DFT results

[r2SCAN] AgF2 (space group I4/mcm): volume = 13.8 Å3/atom [expt.: AgF2 (Pbca): volume = 13.80 Å³/atom (diffraction)]
[r2SCAN] Na2Li2Sr2CaSi2N6 (space group Cm): volume = 13.6 Å3/atom